Simulation summary

We ran LDA (VWN) on Sb substituting for Te in WVS2Te2 (P-6m2) (25% Sb) and found that its electronic DOS in a window of about ±0.4 eV centered on the Fermi energy is 0.435 states/eV per atom, its spin polarization ratio near the Fermi energy is -7.59 %, its total spin moment per cell is 0.848 Bohr magnetons and its highest spin magnetic moment among all atomic sites is 0.594 Bohr magnetons.
When the (0001) TaGeSi surface (No. 153) (8.9 Å film) is calculated with PBEsol, the E_vac − E_F is 4.33 eV.
We ran HSE06@PBE on a neutral Al antisite on the As site in ordered AlP0.8As0.2 (No. 82) (40-atom cell) and found that its theoretical energy gap between occupied and unoccupied states is 0.684 eV, its total spin moment per cell is 2 Bohr magnetons and its highest spin magnetic moment among all atomic sites is 0.194 Bohr magnetons.
When Fe3PtPd2 intermetallic (No. 123) is calculated with PBEsol, the electronic DOS in a window of about ±0.2 eV centered on the Fermi energy is 0.678 states/eV per atom, the spin polarization ratio near the Fermi energy is -55.92 % and the highest spin magnetic moment among all atomic sites is 3.047 Bohr magnetons.
We ran PBE on the (010) ordered Hf0.5Zr0.5O2 surface (No. 59) (3.6 Å film) and found that its mean nearest-neighbor separation is 1.993 angstrom, its vertical distance between the film's topmost and bottommost nuclei is 1.913 angstrom and its shortest interatomic distance is 1.983 angstrom.
We ran PBEsol on a neutral Hf antisite on the Ni site (16-fold site) in C15b HfNi5 (24-atom cell) and found that its electronic DOS in a window of about ±0.4 eV centered on the Fermi energy is 0.845 states/eV per atom.
When the (110) surface of YScN2 (P4/mmm) (7.1 Å film) is calculated with HSE03, the theoretical electronic band gap is 0.95 eV.
When tantalum niobium tungsten oxide (Ta2NbWO8) (No. 2) is calculated with PET-OMAD-S (machine-learned potential), the mean atomic volume is 11.5 Å³/atom.
When O substituting for C in TiMo3CN3 (P3m1) (1 in 4) is calculated with PBE (remark: doubtful: it includes the strain energy of another functional's geometry), the energy of substitution is -1.12 eV.
We ran MS2 on 2H-WSSe (remark: doubtful: it includes the strain energy of another functional's geometry) and found that its ΔH_f is -0.69 eV per atom.
When the (010) face of copper tin sulfide (Cu2SnS3) (No. 9) (11.3 Å film) is calculated with r2SCAN, the electron affinity χ is 4.65 eV.
In the lab, SiC (hexagonal, P63mc) shows a mean surface energy of 3 J/m². When the (10-10) SiC surface (No. 194) (12.4 Å film) is calculated with r²SCAN+D3(BJ) (remark: doubtful: it includes the strain energy of another functional's geometry), the surface formation energy is 3.74 J/m2.
When a neutral C vacancy in TaC (I4/mmm) (under -1.6% of biaxial strain in the (001) plane, 32-atom cell) is calculated with PBE, the electronic DOS in a window of about ±0.4 eV centered on the Fermi energy is 0.318 states/eV per atom.
When calcium zinc fluoride (CaZn3F8) (No. 221) is calculated with PBEsol, the ΔH_f is -2.58 eV per atom.
When Bi2Te3 (R-3m) is measured, the electron affinity is 5.2 eV. We ran LDA on a sheet of rhombohedral Bi2Te3 (R-3m) (1 layer) and found that its electron affinity χ is 4.72 eV.
We ran PBE+D3 on Pb at the In position (site 1 of 5) in indium aluminum arsenide (In5AlAs6) (No. 156) (1 in 15) (remark: doubtful: it includes the strain energy of another functional's geometry) and found that its energy of substitution is 1.06 eV.
When B2NAs (No. 1) is calculated with r²SCAN+D3(BJ), the mean atomic volume is 10.6 Å³/atom.
When the (10-10) face of NbMo2 intermetallic (No. 164) (7.7 Å film) is calculated with WC (remark: doubtful: it includes the strain energy of another functional's geometry), the surface formation energy is 3.15 J/m2.
We ran PBEsol on the (11-20) GaInAsSb surface (No. 156) (4.4 Å film) and found that its electron affinity χ is 3.54 eV.
When KNaPt4Se3S3 (No. 8) is calculated with PBE, the crystallographic density D_x is 6.722 g/cm³, the mean nearest-neighbor separation is 2.516 angstrom, the a is 12.71 angstrom, the b-axis length is 7.322 angstrom, the lattice parameter c is 7.605 angstrom and the ∠(a, c) of the conventional cell is 124.9 °.
When the (10-10) face of NiPd intermetallic (No. 164) (7.0 Å film) is calculated with PBE, the magnetic moment is 0.53 μB per atom.
When a freestanding sheet of indium antimonide (InSb) (No. 129) (4 layers) is calculated with PBE+D3(BJ) (remark: doubtful: the k-mesh, or the interpolation on it, may be too coarse), the electronic DOS in a window of about ±0.2 eV centered on the Fermi energy is 0.212 states/eV per atom.
Experimentally, NbSe2 (P63/mmc) has a work function of 5.9 eV. When a freestanding sheet of niobium selenide (NbSe2) (No. 194) (2 layers) is calculated with PBE, the E_vac − E_F is 5.56 eV.
When the (010) orthorhombic AgInS2 surface (16.3 Å film) is calculated with SCAN, the ionisation energy is 6.02 eV.